Computed values

[BLYP] tetragonal AsLi2PZn2 (P-4m2): Debye temperature (elastic) = 400.3 K
[rigid-ion Morse (force field)] monoclinic GeO8SiSn2 (P2/m): Debye temperature (elastic) = 693.3 K
[PET-MAD-S 1.6 (machine-learned potential)] orthorhombic Hg2S3SeZn2 (Pmm2): Debye temperature (elastic) = 214.6 K
[GGA-PBEsol] tetragonal platinum dibismuthide (PtBi2) (I4/mmm): Debye temperature (elastic) = 132.1 K; vs measured: PtBi2 (cubic beta phase, Pa-3): Debye temperature 199 K (single crystal, calorimetric, relaxation calorimetry)
[PET-OMat-S (machine-learned potential)] Mg3Cd2Be3S8 (Cmm2): Debye temperature (elastic) = 372.7 K
[GFN1-xTB (tight binding)] In2GaAlAsP3 (Cm): Debye temperature (elastic) = 299.1 K
[SevenNet-l3i5+D3(BJ) (machine-learned potential)] rhombohedral AlGa3In2O12Y2 (R3): Debye temperature (elastic) = 497.9 K
[MACE-MPA-0+D3(BJ) (machine-learned potential)] AlInGa2Zn2O8 (C2/m): Debye temperature (elastic) = 532.1 K